First-principles data

| formula | space group | system | method | remark | result | lab value |
|---|---|---|---|---|---|---|
| PdNb2S3Se3 | Cm | atomically thin sheet, number of layers: 1 | r2SCAN+D3(BJ) | - | ΔEf -0.83 eV/atom | - |
| NiCu3(110) surface | Pmmm | 6.2-Å-thick slab | PET-MAD-S 1.6 (machine-learned potential) | - | surface energy per unit area 1.76 J/m^2 | - |
| Al3In2BN6 | P1 | - | PBE+D3(BJ) | doubtful: it includes the strain energy of another functional's geometry | enthalpy of mixing ΔH_mix from the Cm end members AlInN2 and AlBN2 37.95 meV/atom | - |
| ZrTiSe3Te | Pm | sheet, 2 layers | PBE+D3(BJ) | doubtful | work function φ 5.04 eV | - |
| TiPdSi2(100) surface | P21/m | 9.7-Å-thick slab | DFT (PBE) | - | electronic density of states near the Fermi level (within about 0.2 eV) 0.507 states/eV per atom | - |
| L21 TiFe2Sn(110) surface | - | 4.2-Å-thick slab | DFT-LDA | - | work function φ 4.31 eV | - |
| AsP | R3m | - | MACE-MPA-0+D3(BJ) (machine-learned potential) | doubtful: it relaxed to a cell whose proportions differ from the given one's by over 8% | ΔEf 0.06 eV/atom | - |
| ordered Ta0.125Nb0.875N | Pmm2 | - | SevenNet-l3i5 (machine-learned potential) | - | ΔEf -1.08 eV/atom | - |
| orthorhombic NiGe | Pnma | - | DFT (PBEsol) | - | lattice parameter a 5.320 angstrom; length of lattice vector b 3.430 angstrom; c-axis length 5.733 angstrom; crystallographic density Dx 8.339 g/cm3; nearest-neighbor distance averaged over all atoms 2.321 angstrom; minimum nearest-neighbour distance 2.321 angstrom | a = 5.381, b = 3.428, c = 5.811 Å (on the paper's own axes) |
| Ge5Si7 | R3 | neutral Si vacancy defect (Vac_Si) (next to 1 Ge and 3 Si), 24-atom supercell | DFT (PBEsol) | doubtful: the moment doesn't fit the electron count, so bands are partly filled on this k-mesh | total spin moment per cell 0.665 Bohr magnetons; largest atomic spin magnetic moment 0.069 Bohr magnetons | - |
| TaSnTe4 | P2/m | atomically thin sheet, number of layers: 1 | PBE+D3(BJ) | - | nearest-neighbor distance averaged over all atoms 2.823 angstrom; out-of-plane distance between the outermost atoms 3.523 angstrom; lattice parameter a 3.753 angstrom; length of lattice vector b 7.316 angstrom | - |
| Fe2PCl | P4mm | - | r2SCAN+rVV10 | doubtful | ΔEf 0.12 eV/atom | - |